Compound  Space group  Case  Functional  Remark  Result  measured
orthorhombic yttrium orthoaluminate (YAlO₃)  Imma, no. 74  -  PBEsol  doubtful: it includes the strain energy of another functional's geometry  ΔE_f -3.5 eV atom⁻¹  YAlO3 (perovskite, Pnma): formation enthalpy -1813.4 kJ/mol (298 K)
cubic silicon (Si)  Ia3̄, no. 206  -  PBE  -  mean atomic volume 19 A^3/atom  volume 18.26 Å³/atom (diffraction)
hexagonal germanium monosulfide (GeS)  P6₃/mmc, no. 194  -  LDA  -  calculated bandgap 0.0 eV  GeS (Pnma): band gap 1.65 eV
tetragonal Cu₂NF  P4̄m2, no. 115  -  PBE  -  lattice parameter along the a axis 2.941 angstrom; lattice constant c 5.603 angstrom; ρ 5.487 g cm⁻³; mean nearest-neighbour (NN) spacing 1.961 angstrom; shortest N nearest-neighbour distance 1.885 angstrom; distance from nitrogen to the furthest atom in its first coordination sphere 1.885 angstrom  -
orthorhombic KScZr₂O₆  Pmm2, no. 25  -  PBEsol  -  electron band mass 0.71 m_e  -
SrRuNO2  P4/mmm  -  PET-OMat-S (machine-learned potential)  -  Voigt–Reuss–Hill shear modulus 79.01 GPa; Young's modulus (Voigt–Reuss–Hill average) 204.9 GPa; elastic constant C11 221.4 GPa; elastic constant C12 134.1 GPa; elastic constant C13 92.95 GPa; elastic constant C33 481.2 GPa  -
monoclinic Ta₅NbN₃  Cm, no. 8  ε_biax = +2% in the (001) plane  PBE  -  near-Fermi-level density of states (DOS, window half-width ≈ 0.2 eV) 0.379 states/eV per atom; E_strained − E_unstrained 14.07 meV per atom; ⟨σ_∥⟩ (tension positive) 8.659 GPa  -
monoclinic Pt₃Ge  C2/m, no. 12  pressurized to 12 GPa  r2SCAN  doubtful  near-Fermi-level density of states (DOS, window half-width ≈ 0.2 eV) 0.206 states/eV per atom  -
monoclinic BaCaHf₂O₆  Pm, no. 6  -  PBEsol  -  average distance from the Hf site to its 6 nearest neighbors 2.066 angstrom  -
tetragonal Y₂In₃N₅  I4/mmm, no. 139  with the lattice vectors of Y₂Sc₃N₅  PBEsol  -  mean nearest-neighbour (NN) spacing 2.275 angstrom; average distance from the In site to its 6 nearest neighbors 2.313 angstrom  -
high quartz (silica)  -  -  PBE  -  lattice parameter along the a axis 5.102 angstrom; lattice constant c 5.583 angstrom; ρ 2.378 g cm⁻³; mean nearest-neighbour (NN) spacing 1.621 angstrom  a = 4.999, c = 5.459 Å (β-quartz), density 2.53 g/cm³ (β-quartz)
orthorhombic ordered Mg₀.₂₅Cd₀.₇₅Se  Amm2, no. 38  uniaxial strain ∥ [100]: +3%, transverse dimensions constant  MACE-MPA-0+D3(BJ) (machine-learned potential)  -  E_strained − E_unstrained 5.221 meV per atom; uniaxial tensile stress (negative in compression) 1.945 GPa  -
rhombohedral Ta₂WCo₉  R3m, no. 160  -  MACE-MPA-0 (machine-learned potential)  -  bulk modulus 243 GPa  -
trigonal copper indium sulfide (CuInS₂)  P3m1, no. 156  -  PET-MAD-S 1.6 (machine-learned potential)  -  mean atomic volume 21 A^3/atom  CuInS2 (I-42d): volume 21.20 Å³/atom (diffraction)
YLaSb2Te2  P4mm  -  PBEsol  -  mean atomic volume 29 A^3/atom  -
monoclinic GeSiN₂O  Cm, no. 8  ε_biax = -2.25% in the (100) plane  GW (G₀W₀@PBEsol)  -  calculated smallest valence-to-conduction band gap at the same k-point 6.492 eV  -